First-principles data

Cd3P2 in Pn-3m | PBE+rVV10L | volume per atom 24.1 Å³ per atom; vs experiment: volume 22.25 Å³/atom (diffraction)
MgCuSn in F-43m | PBE | near-Fermi-level density of states (DOS, window half-width ≈ 0.2 eV) 0.348 states/eV per atom | Fermi-surface average of vF 9.911 10⁵ m/s
Ca2NH in P-3m1, +4.5% shear strain between [11-20] and [1-100] | PET-OMAD-S (machine-learned potential) | wavenumber of the lowest-lying optical phonon at the Brillouin zone centre (negative if imaginary) 176.4 cm-1
tin zirconium titanium oxide (Sn2ZrTiO6) in P4/mmm | PBE | volume per atom 13.5 Å³ per atom
strontium lead selenide (SrPbSe2) in R-3m | PBEsol | volume per atom 29.4 Å³ per atom
L12 Ag3In, at 5 GPa | PBE | volume per atom 18.0 Å³ per atom; vs experiment: Ag3In (Pm-3m) at ambient pressure: volume 17.79 Å³/atom (diffraction)
antiperovskite Y3InC, +2.4% biaxial strain in the (110) plane | r2SCAN | mass per unit volume 5.288 g cm⁻³ | ⟨dNN⟩ 2.679 Å | shortest In–X distance (X in the first shell) 3.444 Å | d_max from In to its first coordination shell 3.562 Å | (110) out-of-plane strain -0.964 %
NaO3Br in P213, on the lattice of NaO3Cl | revPBE | computed minimum direct band gap 4.485 eV
lead calcium titanium oxide (PbCaTi2O6) in P4/mmm | LDA | mass per unit volume 6.394 g cm⁻³ | ⟨dNN⟩ 2.071 Å | lattice parameter a 3.847 Å | c-axis lattice parameter 7.704 Å | mean distance d_avg of the 12 nearest atoms from the Pb site 2.762 Å
platinum cobalt tin silicide (PtCo3Sn2Si2) in Pm | MS2 (remark: doubtful: it includes the strain energy of another functional's geometry) | heat of formation -0.16 eV per atom
ordered PtGe0.25Si0.75 in Cmc21 | PBE | near-Fermi-level density of states (DOS, window half-width ≈ 0.4 eV) 0.260 states/eV per atom
MnFe2Pt4Ni5 in Pmm2, -2% biaxial strain in the (100) plane | SevenNet-l3i5 (machine-learned potential) | volume per atom 12.6 Å³ per atom
ReWTe3S, sheet | PBEsol | electron work function 4.54 eV
cubic Cs2NaSbCl6 | PBEsol | K0 21 GPa
Li8GeO6 in R-3, +0.8% biaxial strain in the (0001) plane | PBEsol (remark: doubtful) | harmonic average of the effective mass of holes over crystal directions 1.374 m₀
SiO2 in P6422, +4.5% biaxial strain in the (0001) plane | PBEsol | volume per atom 14.2 Å³ per atom; vs experiment: unstrained SiO2 (P6222): volume 13.23 Å³/atom (diffraction)
ordered In0.5Ga0.5N in P63mc, at 6 GPa | PBEsol | volume per atom 12.1 Å³ per atom
potassium copper niobium selenide (KCu2NbSe4) in Ama2, at 4 GPa | HSE06 | computed bandgap 2.12 eV
rhombohedral Sb | revPBE+D3(BJ) | volume per atom 28.9 Å³ per atom; vs experiment: volume 29.96 Å³/atom (4 K, diffraction)
AgBiI4 in Imma, +4.5% shear strain between [100] and [001] | vdW-DF (remark: doubtful) | harmonic average of the effective mass of holes over crystal directions 1.316 m₀
gallium sulfide (Ga2S3) in R-3c, +3.6% biaxial strain in the (0001) plane | PBEsol | strain energy Es 26.98 meV/atom | average in-plane stress (tensile positive) 6.356 GPa
InAl2Sb2As in Imm2 | PBE (remark: doubtful: it includes the strain energy of another functional's geometry) | heat of formation -0.23 eV per atom
hafnium niobium phosphide (HfNbP2) in P-3m1, P-3m1 order with 10% unlike pairs | PBEsol | near-Fermi-level density of states (DOS, window half-width ≈ 0.4 eV) 0.482 states/eV per atom | relative energy vs. P-6m2 ordering 15.11 meV/atom
chromium manganese aluminum nitride (CrMn2AlN) in P4/mmm | LDA | magnetic moment 0.42 Bohr magnetons per atom